Computed values

## Pd3Ag2Hg2 (No. 15)
r²SCAN results
cell volume per atom: 17.2 Å^3/atom

## CrMoCN (P3m1)
PBEsol results
cell volume per atom: 9.0 Å^3/atom

## Ti10TaNb (C2/m)
PBEsol results
remark: doubtful: it relaxed to a cell whose proportions differ from the given one's by over 8%
cell volume per atom: 16.8 Å^3/atom

## AlB2-type NbB2
r²SCAN results
cell volume per atom: 9.2 Å^3/atom

## beta-PbO2 (No. 136)
r²SCAN results
cell volume per atom: 14.2 Å^3/atom
observed: volume 13.88 Å³/atom (diffraction)

## HgPtCl6 (No. 12)
PET-OMat-S+D3(BJ) (machine-learned potential) results
cell volume per atom: 24.9 Å^3/atom

## Ti3Ni2Al (No. 123)
r²SCAN results
cell volume per atom: 14.3 Å^3/atom

## MnCoPt2Pd2Ni10 (No. 139)
MACE-MPA-0 (machine-learned potential) results
cell volume per atom: 12.4 Å^3/atom

## YIrZn (No. 63)
PET-OMAD-S (machine-learned potential) results
cell volume per atom: 18.4 Å^3/atom

## CuNiZn2Ge (No. 10)
r2SCAN+rVV10 results
cell volume per atom: 13.7 Å^3/atom

## Mg6STe3Se2 (No. 12)
PBEsol results
cell volume per atom: 22.5 Å^3/atom

## SrMnPdAs2 (No. 119)
MACE-MPA-0 (machine-learned potential) results
remark: doubtful: it relaxed to a cell whose proportions differ from the given one's by over 8%
cell volume per atom: 21.2 Å^3/atom

## Mg5Pd4In4 (I4/m)
SevenNet-0 (machine-learned potential) results
cell volume per atom: 20.4 Å^3/atom

## YRhP (No. 109)
HSE06 results
cell volume per atom: 18.3 Å^3/atom

## AgGaP2Se6 (No. 5)
r2SCAN+D3(BJ) results
cell volume per atom: 23.6 Å^3/atom
observed: AgGaP2Se6 (P-31c): volume 23.44 Å³/atom (diffraction)

## Rb4K4Ag4As3P (Cm)
r²SCAN results
cell volume per atom: 31.0 Å^3/atom

## PbN3Br (No. 11)
HSE06 results
cell volume per atom: 18.7 Å^3/atom

## La3Al2Sn2 (No. 71)
MACE-MPA-0 (machine-learned potential) results
cell volume per atom: 28.9 Å^3/atom

## beta-WB (No. 63)
SevenNet-0 (machine-learned potential) results
cell volume per atom: 10.6 Å^3/atom
observed: WB (I41/amd): volume 10.27 Å³/atom (diffraction)

## Zr6FeSn2 (No. 189)
r²SCAN results
cell volume per atom: 21.4 Å^3/atom

## SbPS (No. 1)
r2SCAN+D3(BJ) results
cell volume per atom: 26.2 Å^3/atom

## WTe2 (P-6m2)
rVV10 results
cell volume per atom: 27.4 Å^3/atom

## Zn3Al (No. 166)
PBEsol results
cell volume per atom: 14.8 Å^3/atom

## Hf3ZnO (No. 63)
HSE06 results
cell volume per atom: 16.4 Å^3/atom